AM05 gives chalcopyrite AgInTe2 a volume of 33.4 Å³ per atom. Experiment gives it a volume of 33.02 Å³/atom (diffraction).

r2SCAN+D3 predicts that Re2Al [I4/mmm] has a volume of 14.0 Å³ per atom.

r2SCAN-L gives Nb5Si3 [I4/mcm] a volume of 16.1 Å³ per atom. Measurements on Nb5Si3 (I4/mcm) find a volume of 16.03 Å³/atom (diffraction).

PBE0 predicts that cubic Ag3PO4 has a volume of 13.9 Å³ per atom. In the lab, it shows a volume of 13.68 Å³/atom (diffraction).

revPBE+D3 predicts that ferrosilite (FeSiO3) [Pbca] (remark: D3 may have made this false; it relaxed far from the starting structure) has a volume of 11.3 Å³ per atom. Measurements on it find a volume of 10.94 Å³/atom (297 K, diffraction).

PBE+D3 gives LaCuOTe [P4/nmm] a volume of 19.8 Å³ per atom.

RPBE predicts that Ba3Er2P4S16 [Pbcn] has a volume of 27.6 Å³ per atom. Experiment gives Ba3Er2P4S16 (Pbcn) a volume of 24.56 Å³/atom (293 K, diffraction).

rev-vdW-DF2 gives NaBaP3O9 [P212121] a volume of 14.1 Å³ per atom. Measurements on it find a volume of 14.02 Å³/atom (diffraction).

DFT (PBE) predicts that rock-salt BaO [Fm-3m] has a volume of 21.6 Å³ per atom.

r2SCAN+D4 gives α-Mg3Bi2 [P-3m1] a volume of 27.6 Å³ per atom.

PBE+D3 predicts that kesterite-type Cu2ZnSnS4 has a volume of 19.6 Å³ per atom. When Cu2ZnSnS4 (I-4) is measured, the volume is 20.02 Å³/atom (293 K, diffraction).

r2SCANh predicts that chalcopyrite CuFeS2 has a volume of 18.2 Å³ per atom. In experiments on it, the volume is 18.22 Å³/atom (diffraction).

B3LYP gives monoclinic double perovskite Sr2YNbO6 a volume of 14.4 Å³ per atom. Experimentally, it has a volume of 14.05 Å³/atom (293 K, diffraction).

HSE06 hybrid DFT gives Na3WO4Cl [P4/nmm] a volume of 16.9 Å³ per atom. When Na3WO4Cl (P4/nmm) is measured, the volume is 16.83 Å³/atom (293 K, diffraction).

LAK gives marcasite-type CrSb2 a volume of 25.1 Å³ per atom. In the lab, it shows a volume of 22.59 Å³/atom (diffraction).

vdW-DF2 predicts that CoPS3 [C2/m] has a volume of 20.0 Å³ per atom.

vdW-DF-cx predicts that BaH2 [Pnma] has a volume of 17.8 Å³ per atom. In experiments on it, the volume is 18.54 Å³/atom (diffraction).

revTPSS predicts that 1:2 ordered perovskite Ba3MgTa2O9 has a volume of 13.7 Å³ per atom. In the lab, Ba3MgTa2O9 (P-3m1) shows a volume of 13.65 Å³/atom (diffraction).

vdW-DF-cx predicts that potassium red bronze (KMo3O9) has a volume of 13.7 Å³ per atom. As measured, it has a volume of 13.59 Å³/atom (diffraction).

PBE+D3 gives corundum-type Co4Nb2O9 (remark: D3 may have made this false) a volume of 10.8 Å³ per atom. Measurements on it find a volume of 10.96 Å³/atom (diffraction).

PBE+D3 predicts that CsOH [Cmc2_1] has a volume of 18.6 Å³ per atom.

HSE06 hybrid DFT gives EuZn2P2 [P-3m1] a volume of 20.3 Å³ per atom.

rVV10 gives zinc-blende BN a volume of 6.0 Å³ per atom. In the lab, it shows a volume of 5.91 Å³/atom (diffraction).

B3LYP predicts that Na2MoO4 [Fd-3m] has a volume of 13.8 Å³ per atom. Measurements on it find a volume of 13.50 Å³/atom (298 K, diffraction).

B3LYP gives Cs2AgVS4 [Fddd] a volume of 34.8 Å³ per atom. When Cs2AgVS4 (Fddd) is measured, the volume is 30.87 Å³/atom (diffraction).

optB88-vdW gives diamond-cubic Ge [Fd-3m] a volume of 23.8 Å³ per atom. Experimentally, Ge (Fd-3m) has a volume of 22.64 Å³/atom (298 K, diffraction).

rVV10 predicts that CsHoZnTe3 [Cmcm] has a volume of 36.3 Å³ per atom. Measurements on it find a volume of 35.31 Å³/atom (153 K, diffraction).

PBE0 gives cubic CoSe2 a volume of 17.8 Å³ per atom. As measured, CoSe2 (Pa-3) has a volume of 16.76 Å³/atom (diffraction).

HSEsol predicts that zinc-blende GaAs [F-43m] has a volume of 22.3 Å³ per atom. Experiment gives it a volume of 22.59 Å³/atom (diffraction).

HSE06+D3 gives L12 PtCu3 a volume of 12.1 Å³ per atom.

r2SCAN meta-GGA gives KSbSe2 [P-1] a volume of 31.6 Å³ per atom. In experiments on it, the volume is 30.48 Å³/atom (diffraction).

rVV10 gives pyrophanite (MnTiO3) [R-3] a volume of 11.0 Å³ per atom. Measurements on it find a volume of 10.89 Å³/atom (diffraction).